DFT results

crystal & space group & system & method & remark & calculated band gap [eV] & experiment \\
\hline
MgGeP2O8 & C2/m, #12 & uniaxial ε_[001] = +2%, ε⊥ = 0 & B3PW91 & - & 5.7 & - \\
BeAg2TiSe4 & I-4, #82 & - & DFT (PBEsol) & - & 0.9 & - \\
omega-phase Nb & - & +3% strain applied along the [1-100] axis & hybrid DFT (HSE06) & - & 0.0 & unstrained Nb (Im-3m): band gap 0 eV (a metal, no gap) \\
Al3P2Sb & P-4m2, #115 & - & TASK & - & 1.4 & - \\
KSrI3 & Cmcm, #63 & - & sX-LDA & - & 4.2 & - \\
Y2C electride & R-3m & - & hybrid DFT (HSE06) & - & 0.0 & band gap 0 eV (metallic, no gap) \\
beta-Sn & I41/amd & +1.5% uniaxial strain along [100], other dimensions held & optB88-vdW & - & 0.0 & unstrained Sn (I41/amd): band gap 0 eV (a metal, no gap) \\
MgSeS & Cm, #8 & - & r2SCAN+D4 & - & 0.7 & - \\
Mg4Zn4S5Se3 & P3m1, #156 & - & r2SCANh & - & 2.9 & - \\
Ca2P & R-3m, #166 & - & HSE06+D3(BJ) & - & 0.0 & - \\
Mn3AuN & P-4m2, #115 & - & MS1 & - & 0.0 & - \\
CuC2N3 & Cmcm, #63 & biaxial ε∥ = +2%, (001) plane & vdW-DF3-opt1 & doubtful: it relaxed to a cell whose proportions differ from the given one's by over 8% & 2.0 & - \\
Al4P2AsSb & Pmm2 & - & HISS & - & 1.4 & - \\
ScAuAg & I4mm & - & HSEsol & - & 0.0 & - \\
Li2CdGeBr6 & R3 & on the lattice of Li2CdSnBr6 & hybrid DFT (HSE06) & - & 3.3 & - \\
alpha-WSnO4 & - & - & hybrid DFT (HSE06) & doubtful: two programs disagree under PBEsol & 2.4 & band gap 1.7 eV (α (orthorhombic), indirect, approximate) \\
AsNS2F6 & C2/m, #12 & - & rVV10 & - & 2.3 & - \\
MgCd2HgS4 & I-42m, #121 & biaxial ε∥ = -1%, (001) plane & DFT (PBEsol) & - & 1.1 & - \\
Ga7N2P2As3 & R3m, #160 & biaxial ε∥ = -0.75%, (0001) plane & hybrid DFT (HSE06) & - & 0.0 & - \\
α′-Ag3In & - & sheared by +5.4% between the [110] and [001] axes & r2SCAN+rVV10 & - & 0.0 & - \\
Al2PtPd & P4/mmm, #123 & constrained to the Mg2PtPd lattice & HSE12s & - & 0.0 & - \\
Sr2MnZnO2S2 & Cm, #8 & - & r2SCANh & - & 3.1 & - \\
kotulskite (PdTe) & P63/mmc & - & HSE12 & - & 0.0 & band gap 0 eV (NiAs type, a metal, no gap) \\
Ca3La3Al2GaSi3 & C2, #5 & - & hybrid DFT (HSE06) & - & 0.0 & - \\